Computed values

| compound | space group | case | theory | volume [Å³ per atom] | measured |
|---|---|---|---|---|---|
| NiZn₇ | Fm3̄m, cubic | (111) plane strained biaxially by -1.2% | PET-OMAD-S (machine-learned potential) | 13 | - |
| Bi₇SbTe₁₂ | Pm, monoclinic | - | r2SCAN+D3(BJ) | 35 | - |
| La₄Zn₄SiGe₃ | C2, monoclinic | - | HSE12 | 23 | - |
| SnSi₇C₂Ge₆ | R3m, rhombohedral | (0001) plane strained biaxially by +0.8% | r²SCAN | 19 | - |
| TlHO | P1̄, triclinic | - | rev-vdW-DF2 | 17 | - |
| C₈O₄Se₂ | Pnnm, orthorhombic | under 0.5 GPa pressure | rVV10 | 14 | C8O4Se2 (Pnnm) at ambient pressure: volume = 15.39 Å³/atom (diffraction) |
| BaSrGeS₄ | P2₁/m, monoclinic | uniaxial [100] strain of -1.6% | MACE-MPA-0 (machine-learned potential) | 27 | - |
| Pb₃STeSe | C2/m, monoclinic | (100) plane strained biaxially by +2.4% | HSE | 31 | - |
| Sr4Te3S | Pm-3m | +2% uniaxial strain along [001] | r²SCAN | 36 | - |
| Mg₂ScTiIr₂Zn₂ | P4̄m2, tetragonal | - | r2SCAN+SOC | 16 | - |
| Co₂NiSiO₄ | Fmm2, orthorhombic | - | HSE | 11 | - |
| KNaSe | P4/nmm | - | GGA-PBEsol | 28 | KNaSe (Pnma): volume = 28.00 Å³/atom (diffraction) |
| BaSc₂FeO₆ | R3̄, rhombohedral | - | GGA-PBEsol | 13 | - |
| In2AlGa2P4As | Cm | +2.4% uniaxial strain along [100] | PET-OMat-S (machine-learned potential) | 24 | - |
| Nb2V3Mo | R-3m | -3% biaxial strain in the (0001) plane | r²SCAN | 15 | - |
| Mn₄CoNi₇Al₄ | P4̄3m, cubic | - | SevenNet-0 (machine-learned potential) | 12 | - |
| MgCd₃Zn₂Se₆ | Cm, monoclinic | - | GGA-PBEsol | 26 | - |
| CrB-type NbB | - | uniaxial [100] strain of +2% | GGA-PBEsol | 11 | unstrained NbB (Cmcm): volume = 11.39 Å³/atom (diffraction) |
| NiTaNb2W4 | C2/m | -2% biaxial strain in the (001) plane | GGA-PBEsol | 15 | - |
| ZrTlAl₂ | P4/mmm, tetragonal | - | MACE-MPA-0 (machine-learned potential) | 19 | - |
| SrHOI | C2/m, monoclinic | - | GGA-PBEsol | 23 | - |
| Pd₅Ag | C2/m, monoclinic | - | r2SCAN+D3(BJ)-ATM | 15 | - |
| Mg2TaN3 | C2/c | -1.5% uniaxial strain along [010] | MACE-MPA-0 (machine-learned potential) | 12 | - |
| Pb6CdSnSe8 | P2/m | -1.5% uniaxial strain along [100] | HSE | 28 | - |